DFT results

| crystal | space group | theory | B0 [GPa] | experimental value |
|---|---|---|---|---|
| NiSbAs | Pmn2_1 | LDA | 122 | - |
| Mo2Ga2C | P6_3/mmc | HSEsol | 187 | bulk modulus 139 GPa (synchrotron X-ray diffraction in a diamond anvil cell) |